| compound | symmetry | case | experimental value | method | remark | result |
|---|---|---|---|---|---|---|
| Mg2SnGeN4 | #7 | under biaxial strain of +1.5% in the (100) plane | - | PBEsol+D3 | - | calculated smallest valence-to-conduction band gap at the same k-point 1.521 eV |
| cubic SrTiO3 | #221 | at p = 6 GPa | SrTiO3 (cubic perovskite, Pm-3m) at ambient pressure: highest zone-centre phonon 544 cm⁻¹ (single crystal, 300 K, infrared ellipsometry) | DFT-PBEsol | without LO-TO splitting | ω_max(Γ) 570 cm⁻¹ |
| Nb2Ru3Co3 | #115 | - | - | DFT (r2SCAN) | - | density of states within about 0.2 eV of the Fermi energy 0.988 states/eV per atom |
| FeNi | #221 | - | - | DFT-PBEsol | - | E_form 0.11 eV/atom |
| ZrTiTa4Si12 | P2 | on the lattice of ZrTiV4Si12 | - | DFT (r2SCAN) | - | density of states within about 0.4 eV of the Fermi energy 0.218 states/eV per atom |
| Ba2TiSnO6 | #123 | - | - | DFT-PBEsol | - | me* 0.39 m0 |
| β-CuAlO2 | - | - | - | DFT-PBEsol | - | E_form -1.95 eV/atom |
| ZrGa2-type TiAl2 | - | uniaxial [001] strain of +1.5% | unstrained TiAl2 (Cmmm): volume 16.09 Å³/atom (diffraction) | MEAM (force field) | - | average volume per atom 16.5 Å³ per atom |
| SnTeO5 | #38 | - | - | DFT-PBEsol | - | ρ_calc 5.473 g/cc; avg. NN distance rNN 1.910 Å; unit-cell parameter a 3.828 Å; cell length b 3.926 Å; c 13.18 Å; mean Te-site bond distance (CN = 6) 1.939 Å |
| Ga2PAs | #6 | Pm chemical order, 44% hetero-pairs | - | DFT-PBE | - | E_form -0.37 eV/atom |
| CrVS4 | #10 | under biaxial strain of -3% in the (001) plane | - | PBE+D3(BJ) | - | largest atomic spin magnetic moment 1.517 μ_B; avg. in-plane stress (+ = tension) -4.966 GPa |
| CdPb4Se5 | #119 | - | - | GFN1-xTB (tight binding) | - | average volume per atom 35.5 Å³ per atom |
| BeCd3S2Se2 | P3m1 | - | - | revPBE | - | E_form -0.61 eV/atom |
| Hf5Nb3N8 | #10 | uniaxial [100] strain of -0.5% | - | PET-OMAD-S (machine-learned potential) | - | average volume per atom 11.1 Å³ per atom |
| BiInO2Te | #107 | - | - | PBE+D4 | - | density of states within about 0.2 eV of the Fermi energy 0.191 states/eV per atom |
| LiZrNbAg | #25 | under biaxial strain of +1% in the (100) plane | - | DFT-PBE | doubtful | total energy per atom referenced to zero strain 1.671 meV atom⁻¹ |
| Cs3RbCo2O5 | #15 | - | - | PBE+U | - | magnetization M 0.00 Bohr magnetons per atom |
| In2SbAlAs4 | #156 | using the In2GaAlAs4 cell parameters | - | DFT-PBEsol | - | calculated VBM–CBM gap 0.00 eV |
| InBNSb | #156 | under biaxial strain of -0.75% in the (11-20) plane | - | DFT-PBEsol | - | unit-cell parameter a 3.582 Å; c 6.066 Å; ρ_calc 6.401 g/cc; avg. NN distance rNN 1.888 Å; minimum distance from Sb to its nearest neighbors 2.287 Å; distance from antimony to the furthest atom in its first coordination sphere 2.290 Å |
| TlAuSnF6 | #156 | - | - | DFT-PBE | - | E_form -1.80 eV/atom |
| PbHgSTe | #156 | - | - | DFT (r2SCAN) | - | average volume per atom 35.0 Å³ per atom |
| LiMg | P4/mmm | on the lattice of LiBi | - | DFT (LDA) | - | density of states within about 0.2 eV of the Fermi energy 0.429 states/eV per atom; Fermi-surface average of vF 9.329 10⁵ m/s |
| Al7Te10 | #155 | - | - | HSE06@PBE | - | calculated smallest valence-to-conduction band gap at the same k-point 2.248 eV |
| Ba2HfTaO6 | #123 | uniaxial [001] strain of -3.6% | - | DFT-PBE | doubtful: the k-mesh, or the interpolation on it, may be too coarse | density of states within about 0.2 eV of the Fermi energy 0.194 states/eV per atom |
| HgTe | F-43m | +1.6% uniaxial strain along [001] | unstrained HgTe (F-43m): volume 34.01 Å³/atom (diffraction) | MACE-MPA-0+D3(BJ) (machine-learned potential) | - | average volume per atom 35.5 Å³ per atom |
| WGeSi | #107 | at p = 12 GPa | - | DFT (LDA) | - | density of states within about 0.2 eV of the Fermi energy 0.133 states/eV per atom |
| Sr2ZrTiO6 | #87 | under biaxial strain of +3% in the (110) plane | - | optB88-vdW | - | calculated VBM–CBM gap 2.48 eV |
| Na2LiTlF6 | #225 | - | - | HSE06@PBE | - | calculated VBM–CBM gap 5.30 eV |
| Al4As3Sb | #38 | - | - | PET-MAD-S 1.6+D3(BJ) (machine-learned potential) | - | average volume per atom 24.1 Å³ per atom |
| Ca2TiSnO6 | P4/mmm | - | - | DFT-PBE | - | E_form -2.58 eV/atom |
| ZrTi3Si3Ge | #6 | under biaxial strain of +3.6% in the (001) plane | - | DFT (LDA) | - | density of states within about 0.2 eV of the Fermi energy 0.408 states/eV per atom |
| Sn5Cu3O8 | P4mm | - | - | DFT (r2SCAN) | doubtful: it includes the strain energy of another functional's geometry | E_form -1.04 eV/atom |